| crystal | symmetry | system | theory | remark | result | experiment |
|---|---|---|---|---|---|---|
| trigonal SrCa2F6 | P-31m, no. 162 | (0001)-plane biaxial strain: +0.8% | PET-OMat-S (machine-learned potential) | - | volume per atom 17.5 Å³/atom | - |
| orthorhombic Ti5Al | Cmmm, no. 65 | - | HSE06 | - | volume per atom 16.8 Å³/atom | - |
| YLuInF7 | Amm2 | on the lattice of LuScInF7 | PBEsol | - | lowest zone-center optical phonon frequency (negative if imaginary) -84.19 1/cm; average high-frequency dielectric constant 2.798; polarization-averaged long-wavelength refractive index 1.673 | - |
| ZrTi2SSe5 | P3m1 | on the lattice of ZrSn2SSe5 | rVV10 | without LO-TO splitting | maximum zone-center phonon frequency (no LO-TO splitting) 280 1/cm | - |
| Co2HfSi2 | Fmmm | - | HISS | - | volume per atom 12.8 Å³/atom | - |
| MgZr2Au3 | P4/mmm | on the lattice of MgTi2Au3 | PBEsol | - | DOS within ~0.2 eV of E_F 0.663 states/eV per atom | - |
| tetragonal FeCo4Al3 | P4/mmm, no. 123 | - | HSE12s | - | DOS within ~0.2 eV of E_F 0.298 states/eV per atom; spin polarization ratio near the Fermi energy -37.01 %; maximum spin magnetic moment on a single atom 3.555 μB | - |
| Cu2ZnSiS4 | Pmn21 | +2.25% uniaxial strain along [001] | PBEsol | - | calculated VBM–CBM gap 1.29 eV | unstrained Cu2ZnSiS4 (wurtz-stannite, Pmn21): band gap = 2.99 eV (indirect, E perpendicular to c, extrapolated to 0 K) |
| SrCaZr2O6 | Imm2 | on the lattice of SrCaTi2O6 | HSE06 | - | calculated VBM–CBM gap 5.65 eV | - |
| bcc vanadium metal | - | +0.75% [111] uniaxial strain | PBEsol | doubtful: the average over energy may be far from the value at the Fermi level itself, and can even change the other way | DOS within ~0.2 eV of E_F 1.740 states/eV per atom | - |
| TiNb2AlC2 | P63/mmc | - | PBEsol | - | volume per atom 12.8 Å³/atom | - |
| rhombohedral GaAsO3 | R3m, no. 160 | - | r²SCAN | - | density 5.136 g/cm3; mean nearest-neighbor separation 1.828 Å; a-axis length 5.452 Å; lattice parameter c 7.258 Å; Ga-site bond length averaged over the 6 nearest neighbours 2.028 Å | - |
| SiO2 | Ibam | - | mBJ | - | calculated lowest direct band-gap energy E_dir 8.740 eV | SiO2 (P42/mnm): optical gap = 8.75 eV (single crystal, 290 K, optical absorption threshold) |
| rhombohedral HfNbC2 | R-3m, no. 166 | - | r²SCAN | - | calculated VBM–CBM gap 0.00 eV | - |
| Sr2Ag2S2Se | C2/m | - | PET-OMat-S (machine-learned potential) | - | bulk modulus K 45 GPa | - |
| orthorhombic Ba3CaIr2Ag2N2 | Fmmm, no. 69 | - | r²SCAN | - | density 7.487 g/cm3; mean nearest-neighbor separation 2.553 Å; a-axis length 7.539 Å; lattice parameter b 11.07 Å; lattice parameter c 11.48 Å; average nearest-neighbor distance around Ba (CN = 2) 2.875 Å | - |